Calculated properties

As3 B7 P2 Sb2 [R3m]
functional: PBEsol
average volume per atom: 14.2 Å³/atom

Ge1 Mg4 N8 Sn3 [P1]
functional: HSE06
remark: doubtful: it includes the strain energy of another functional's geometry
mixing energy relative to MgGeN$_2$ and MgSnN$_2$ in the Pna21 structure: 9.485 meV atom⁻¹

AgPb$_2$Br$_5$ (silver lead bromide) [C2/c]
functional: r²SCAN
average volume per atom: 29.8 Å³/atom
measured: volume = 29.22 Å³/atom (diffraction)

MgZn$_2$WO$_6$ (magnesium zinc tungsten oxide) [R3]
functional: LMBJ
electron effective mass: 2.47 mₑ

TiCo2Ga [Fm-3m]
functional: PBEsol
DOS near E$_F$ (about ±0.2 eV): 0.479 states/eV per atom
avg. Fermi velocity v$_F$: 2.775 10⁵ m/s
spin polarization near the Fermi level: 64.67 %
largest single-site spin moment (m$_{max}$): 0.580 Bohr magnetons

Ba1 Li2 S4 Si1 [I$\bar{4}$2m]
functional: HSE06
calculated lowest direct band-gap energy E$_{dir}$: 3.726 eV

PtCoO$_2$ (platinum cobalt oxide) [R$\bar{3}$m], at 15 gigapascals
functional: PBEsol
calculated band gap: 0.00 eV
measured: PtCoO2 (delafossite 3R, R-3m) at ambient pressure: band gap = 0 eV (metallic, no gap)

NaLiSnO$_3$ (sodium lithium tin oxide) [C2]
functional: mBJ
calculated band gap: 4.41 eV

Au3NbS3Te [R3m]
functional: HSE06
calculated band gap: 1.43 eV

ordered Ga$_{0.25}$Al$_{0.75}$N [Amm2]
functional: r²SCAN
longest Ga bond length in the first coordination shell: 1.949 Å

RbAu [Fm-3m]
functional: HSE06
calculated band gap: 2.77 eV

Cs$_3$TlF$_4$ (cesium thallium fluoride) [R3m], ε$_{biax}$ = +2% in the (0001) plane, all other strains zero
functional: HSE06
mean nearest-neighbour distance: 2.739 Å
minimum first-shell coordination distance d$_{min}$ of Tl: 2.432 Å
longest Tl bond length in the first coordination shell: 2.432 Å

ordered YIn$_{0.5}$Ga$_{0.5}$ [Amm2]
functional: MS1
DOS near E$_F$ (about ±0.2 eV): 0.824 states/eV per atom

P1 S2 Sb2 [C2/m]
functional: MS0
remark: doubtful: it includes the strain energy of another functional's geometry
formation energy from the elements: -0.10 eV atom⁻¹

Sc2TiGeO7 [Cm]
functional: rigid-ion Morse (force field)
Voigt–Reuss–Hill shear modulus: 61.84 GPa
Hill-averaged Young's modulus: 163.3 GPa
highest phonon frequency at q = 0 for the cell used in the calculation: 1022 cm^-1
ν$_{VRH}$: 0.320
isotropic aggregate V$_P$: 7.876 km/s
polycrystalline transverse sound velocity: 4.050 km/s

LiYAuTl [F-43m]
functional: r²SCAN
average volume per atom: 20.2 Å³/atom

zinc peroxide (ZnO$_2$) [Pa$\bar{3}$], (110) plane strained biaxially by +0.5%
functional: r2SCAN+D4
ΔE vs. the undeformed cell: 0.414 meV atom⁻¹
average in-plane stress (tensile positive): 1.381 GPa

LiNbO3-type magnesium titanate [R3c], -1% uniaxial deformation along [11$\bar{2}$0]
functional: PBEsol
static dielectric constant κ: 23.3
measured: unstrained MgTiO3 (R-3): static permittivity = 16 (microwave circulator material)

beta-selenium dioxide
functional: GW (G0W0@r2SCAN)
calculated band gap: 5.72 eV

LiHfRhSn intermetallic [F$\bar{4}$3m]
functional: vdW-DF3-opt1
calculated band gap: 1.36 eV

BaZnAl$_3$ intermetallic [I$\bar{4}$m2]
functional: PBEsol
average volume per atom: 22.4 Å³/atom

LuAuO$_2$ (lutetium gold oxide) [P6$_3$/mmc]
functional: SevenNet-l3i5 (machine-learned potential)
Voigt–Reuss–Hill shear modulus: 28.35 GPa
Hill-averaged Young's modulus: 78.89 GPa
c$_{11}$: 164.9 GPa
c$_{12}$: 71.27 GPa
c$_{13}$: 100.2 GPa
c$_{33}$: 262.6 GPa

CsCu2RhCl6 [R-3], at 6 GPa
functional: HSE06
calculated band gap: 2.23 eV

Ni$_3$AgAu$_2$In$_6$ intermetallic [R$\bar{3}$]
functional: WC
DOS near E$_F$ (about ±0.4 eV): 0.467 states/eV per atom